DFT results

r²SCAN+rVV10+SOC run on TaRuAu (space group I4mm) finished: enthalpy of formation = -0.24 eV per atom
SevenNet-l3i5 (machine-learned potential) run on IrRuO₄ (space group Cmmm) finished: enthalpy of formation = -0.90 eV per atom
PET-OMat-S+D3(BJ) (machine-learned potential) run on InAuTe₂ (space group Pccm), 2D slab, 1 layer finished: enthalpy of formation = 0.00 eV per atom
MACE-MPA-0+D3(BJ) (machine-learned potential) run on InGeTe₃ (space group R3̄) finished: enthalpy of formation = -0.17 eV per atom
PBEsol run on GaInCo₄Y₄ (space group C2) finished: enthalpy of formation = -0.37 eV per atom
r²SCAN+D3(BJ) run on Sr2ZnAl3 (space group Cm) finished: enthalpy of formation = -0.29 eV per atom
MACE-MPA-0+D3(BJ) (machine-learned potential) run on ScLu₃H₄O₄Se₄ (space group Cm) finished: enthalpy of formation = -2.10 eV per atom
PBEsol run on Ta₂NiSe₆ (space group C2/m) (remark: doubtful: it includes the strain energy of another functional's geometry) finished: enthalpy of formation = -0.65 eV per atom
PET-MAD-S 1.6+D3(BJ) (machine-learned potential) run on W₄S₄Te₃Se (space group Cm) finished: enthalpy of formation = -0.56 eV per atom
PBEsol run on Sc3Au2Al3Zn (space group Cm) finished: enthalpy of formation = -0.65 eV per atom
PBEsol run on ordered RuGe₀.₂Si₀.₈ (space group P4/mmm) finished: enthalpy of formation = -0.62 eV per atom
r2SCAN run on Ti4Ag4Cu4Al3Ga (space group P-43m) finished: enthalpy of formation = -0.14 eV per atom
MACE-MPA-0 (machine-learned potential) run on ZnNiCaSr (space group R3m) finished: enthalpy of formation = -0.20 eV per atom
rVV10 run on Bi₃S₄ (space group R3̄m), 2D slab, 1 layer finished: enthalpy of formation = -0.36 eV per atom
PET-OMat-S (machine-learned potential) run on Sn₃Cu₈ (space group C2/m) finished: enthalpy of formation = 0.05 eV per atom
HSE06 run on BaMgY2O5 (space group Immm) finished: enthalpy of formation = -3.31 eV per atom
PBEsol run on Ag₂Ni₄MgLi₁₁ (space group Cm) finished: enthalpy of formation = 0.07 eV per atom
HSE06 run on Al₈Cr (space group I4/mmm) (remark: doubtful: it includes the strain energy of another functional's geometry) finished: enthalpy of formation = -0.02 eV per atom
r2SCAN run on Pb2HgF6 (space group Immm) finished: enthalpy of formation = -2.25 eV per atom
BLYP run on B20 NiSi (space group P2₁3) (remark: doubtful: it includes the strain energy of another functional's geometry) finished: enthalpy of formation = -0.08 eV per atom; vs lab value: NiSi (Pnma): formation enthalpy -86.3 kJ/mol
BEEF-vdW run on Al₇Ni₂Co₃Pt₂ (space group P2/m) (remark: doubtful) finished: enthalpy of formation = -0.69 eV per atom
r2SCAN run on HfBe₂ (space group P6/mmm) finished: enthalpy of formation = -0.20 eV per atom
MS-PBEl run on Rh₂La₂MgLiSi₄ (space group C222) finished: enthalpy of formation = -0.68 eV per atom
PBEsol run on Al₆AsP₅ (space group R3) finished: enthalpy of formation = -0.55 eV per atom
PET-OMAD-S (machine-learned potential) run on RhTiGe (space group P6₃/mmc) finished: enthalpy of formation = -0.79 eV per atom
PET-OMat-S (machine-learned potential) run on Zn₂AuY₃ (space group P3̄m1) finished: enthalpy of formation = -0.55 eV per atom
r2SCAN run on GaInV₄C₂ (space group P6̄m2) finished: enthalpy of formation = -0.54 eV per atom
r²SCAN+SOC run on V3Mo2 (space group R-3m) finished: enthalpy of formation = -0.12 eV per atom
r2SCAN run on Sn₂Ga₂In₃ (space group C2/m) (remark: doubtful: it includes the strain energy of another functional's geometry) finished: enthalpy of formation = 0.11 eV per atom
MACE-MPA-0 (machine-learned potential) run on AuPtRh₂Mg₄ (space group R3̄m) finished: enthalpy of formation = -0.63 eV per atom
PBEsol run on Al₄In₆P₇NAs₂ (space group Pm) finished: enthalpy of formation = -0.25 eV per atom
PBEsol run on AlPtSr₂ (space group R3m) finished: enthalpy of formation = -0.62 eV per atom